Calculated properties

PBEsol predicts that tetragonal CdCN₂ (I-42d) (-1.5% equibiaxial strain in (100)) (remark: without LO-TO splitting) has a highest zone-center phonon frequency of 2067 cm-1.
PBEsol gives delafossite YCuO₂ (R-3m) (-1% [11-20] uniaxial strain) a volume of 15.0 Å³/atom.
r2SCAN gives cubic Ir₇Ga (Fm-3m) a density of 20.73 g/cm³, a mean distance to the nearest neighbour of 2.716 Å, a lattice constant a of 7.683 Å and a mean distance from the Ir site to its 12 nearest neighbours of 2.716 Å.
PBEsol gives tetragonal Ag₂CdI₄ (P-42m) a bulk modulus of 16 GPa.
r²SCAN+D3(BJ) predicts that triclinic HgTlF₆ (P-1) has a formation energy of -1.56 eV/atom.
PET-OMAD-S (machine-learned potential) gives monoclinic CdHg₃Se₃Te (Cm) a formation energy of -0.25 eV/atom.
r2SCAN predicts that La2Co2NiPtAs4 (C222) has a net magnetic moment of 0.35 μB/atom.
mBJ gives trigonal Hf₂TiGeC₄ (P3m1) (using the Hf₂TiSiC₄ cell parameters) a calculated smallest direct gap of 1.812 eV.
r2SCAN gives Ga3Al4P6Bi (R3m) a density of states within about 0.4 eV of the Fermi level of 0.087 states/eV per atom.
r2SCAN predicts that rhombohedral BiAlO₃ (R3c) has a formation energy of -2.32 eV/atom.
PBEsol predicts that orthorhombic Rb₂ZnSe₂ (Ibam) has an elastic Debye temperature of 161.4 K.
r2SCAN predicts that orthorhombic HfSn₂ (Cmcm) (-0.75% equibiaxial strain in (001)) has a longest distance from Sn to its first shell of neighbours of 3.561 Å and a strain normal to the (001) plane of 0.686 %.
PET-OMAD-S+D3(BJ) (machine-learned potential) gives monoclinic Cs₄Sn₄BrCl₁₁ (Pm) (remark: doubtful: the cell and its end members may not have kept one structure) an energy of mixing from CsSnBr3 and CsSnCl3 in the Pnma structure of -0.794 meV/atom.
PBEsol predicts that tetragonal VZrCN (P4/nmm) (using the VTiCN cell parameters) has a density of states within about 0.2 eV of the Fermi level of 0.460 states/eV per atom.
r2SCAN gives trigonal Na₃In₂GaO₆ (P-31m) (under uniaxial strain of +2% in the [0001] direction, other dimensions fixed) (remark: without LO-TO splitting) a highest zone-center phonon frequency of 523 cm-1.
r2SCAN predicts that CrB-type ScSi (Cmcm) has a lattice constant a of 3.992 Å, a lattice constant b of 9.891 Å, a lattice constant c of 3.664 Å, a density of 3.353 g/cm³, a mean distance to the nearest neighbour of 2.600 Å and a mean distance from Si to its 2 nearest neighbours of 2.431 Å. Measurements on ScSi (Cmcm) find a = 3.988, b = 9.882, c = 3.659 Å (powder, experimental cell quoted from ICSD 42946, on the paper's own axes) and a density of 3.363 g/cm³ (X-ray).
PBEsol gives monoclinic Nb₂VMo (C2) a volume of 15.8 Å³/atom.
r2SCAN predicts that monoclinic Li₂Zn₂AsP (Cm) (under uniaxial strain of +2.4% in the [100] direction, other dimensions fixed) (remark: without LO-TO splitting) has a highest zone-center phonon frequency of 342 cm-1.
PBE0+SOC gives Zn7S2Te5 (R3m) a calculated band gap of 1.63 eV.
AM05 gives tetragonal La₂Ni₄ZnGe₃ (P-4m2) (using the La₂Rh₄ZnGe₃ cell parameters) a calculated band gap of 0.00 eV.
HSE03 gives monoclinic Sr₂CaZr₃N₆ (C2/m) (remark: doubtful) a mean electron effective mass of 0.30 m_e.
SCAN predicts that hexagonal ZnSi₃ (P-6m2) has a density of states within about 0.2 eV of the Fermi level of 0.358 states/eV per atom and a mean Fermi velocity of 12.11 10⁵ m/s.
r2SCAN predicts that tetragonal FeN (I4/mmm) has a density of states within about 0.4 eV of the Fermi level of 0.769 states/eV per atom, a highest zone-centre vibration of the computed cell of 511.9 cm⁻¹ and a largest spin moment on one atom of 3.240 μB.
PBEsol gives cubic Nb₂CrCu (Fm-3m) a Poisson's ratio (Hill average) of 0.409, a longitudinal speed of sound in a polycrystal of 5.462 km/s, a transverse speed of sound in a polycrystal of 2.141 km/s and an elastic Debye temperature of 295.7 K.